DFT results

HgZnSiO$_{4}$ (I-4) / HSE06 / calculated least direct gap 3.42 eV
CuAsTeSe (C2/m) / HSE06 / calculated least direct gap 0.62 eV
cesium oxide Cs$_{2}$O (P4$_{2}$/mnm) / HSE06 / calculated least direct gap 1.57 eV; vs experiment: Cs2O (R-3m): smallest direct gap 2.2 eV (powder, 4.2 K, optical absorption)
thallium mercury sulfide Tl$_{2}$HgS$_{4}$ (I-42m) / r2SCAN / calculated least direct gap 0.55 eV
cesium platinum selenide Cs$_{2}$PtSe$_{16}$ (P-4b2) / HSE06 / calculated least direct gap 1.85 eV
Tl$_{2}$SiF$_{6}$ (P6$_{3}$mc) / HSE06 / calculated least direct gap 6.01 eV / calculated band gap with spin-orbit coupling 5.74 eV
AgThNSe (P4/nmm) / r2SCAN / calculated least direct gap 1.24 eV
GaCCl$_{6}$F (P-1) / HSE06 / calculated least direct gap 6.03 eV
AgGaSi$_{2}$As$_{2}$P$_{2}$ (P-4) / HSE06 / calculated least direct gap 1.39 eV / calculated band gap with spin-orbit coupling 1.26 eV
ZnGeN$_{2}$ (Pmc2$_{1}$) / HSE06 / calculated least direct gap 2.75 eV / calculated band gap with spin-orbit coupling 2.75 eV / density 6.08 g/cm³ / energy above competing phases 27 meV/atom; vs experiment: ZnGeN2 (Pna21): band gap 3.2 eV (powder, diffuse reflectance at room temperature), band gap 3.4 eV (direct)
TiTaO$_{3}$N (P2$_{1}$/c) / r2SCANh / calculated least direct gap 3.27 eV / calculated band gap with spin-orbit coupling 3.27 eV / density 7.94 g/cm³ / energy above competing phases 56 meV/atom
NaCuAl2Te4 (Pmn21) / r2SCAN+rVV10 / calculated least direct gap 1.27 eV